CaSn2S3 in I4/mmm
functional: optB88-vdW
bulk elastic modulus: 57 GPa

Al2Ti2GeO9 in C2/m, P substituting for O (site 3 of 7), 1 in 18
functional: r2SCAN meta-GGA
ΔE_sub: 4.7 eV

Ni7Al3 in C2/m, monoclinic, neutral aluminum-site vacancy (V(Al)) (next to 2 Al and 10 Ni), supercell of 30 atoms, under nickel-rich conditions
functional: HSE06 hybrid DFT
remark: doubtful: it includes the strain energy of another functional's geometry
defect formation energy: 2.1 eV

La2PtSi2 in C2/m
functional: SevenNet-0 (machine-learned potential)
arithmetic mean of the Voigt and Reuss shear moduli: 20.87 GPa
E_Hill: 57.39 GPa
Poisson's ratio from the Hill-averaged bulk and shear moduli: 0.375
speed of sound (longitudinal, polycrystalline): 3.755 km/s
vt (polycrystal): 1.681 km/s
ΘD (elastic): 196.3 K

nickel monoboride (NiB) in Pnma, orthorhombic
functional: PET-OMat-S (machine-learned potential)
volume per atom: 8 Å3/atom
observed: NiB (Cmcm): volume 8.02 Å³/atom (diffraction)

Sc6PtSe2(10-10) slab in P-62m, hexagonal, 12.9 Å thick film
functional: HSE12s
remark: doubtful: it includes the strain energy of another functional's geometry
γ_surf: 0.7 J/m2

TaWCr2 in P4/mmm, tetragonal
functional: HSE06 hybrid DFT
C33: 511.1 GPa
C44: 73.06 GPa
Poisson's ratio from the Hill-averaged bulk and shear moduli: 0.329

TiRu2Si, (110) slab, ca. 15 Å thick, outermost silicon exchanged for tin
functional: r2SCAN meta-GGA
computed energy band gap: 0.0 eV

Al6As5Sb in P3m1, neutral As vacancy (site 2 of 5), 48-atom cell, from the pure elements
functional: revTPSS
remark: doubtful: it includes the strain energy of another functional's geometry
defect formation energy: 3.8 eV

Pd6AlIn in Fm-3m, cubic
functional: HSE06 hybrid DFT
mean density of states in a window of roughly ±0.4 eV centred on EF: 0.549 states/eV per atom
arithmetic mean of the Voigt and Reuss shear moduli: 33.07 GPa
E_Hill: 92.88 GPa
C11: 172.4 GPa
C12: 156.7 GPa
C44: 76.57 GPa

YCu2Ga2 in I4/mmm, Sc substituting for Y, 1 in 5
functional: GGA-PBEsol
mean density of states in a window of roughly ±0.4 eV centred on EF: 0.492 states/eV per atom

HfCo6Ge4Si2 in P312, Ga substituting for Ge (site 1 of 3), 1 in 12
functional: OFR2
remark: doubtful: it includes the strain energy of another functional's geometry
ΔE_sub: -0.2 eV

In4NAs3 in Amm2, neutral As vacancy (site 2 of 2), 32-atom cell
functional: r2SCAN meta-GGA
mean density of states in a window of roughly ±0.4 eV centred on EF: 0.097 states/eV per atom

AgCuNiSn in R-3m, rhombohedral, neutral tin-site vacancy (V(Sn)) (next to 6 Cu and 2 Ni), periodic cell with 32 atoms
functional: r²SCAN+rVV10
mean density of states in a window of roughly ±0.4 eV centred on EF: 0.395 states/eV per atom

CsRbAg6Te4 in C2/m
functional: GGA-PBEsol
bulk elastic modulus: 12 GPa

silver arsenate (Ag3AsO4) in P-43n, cubic
functional: r2SCAN meta-GGA
remark: doubtful
mean density of states in a window of roughly ±0.4 eV centred on EF: 0.213 states/eV per atom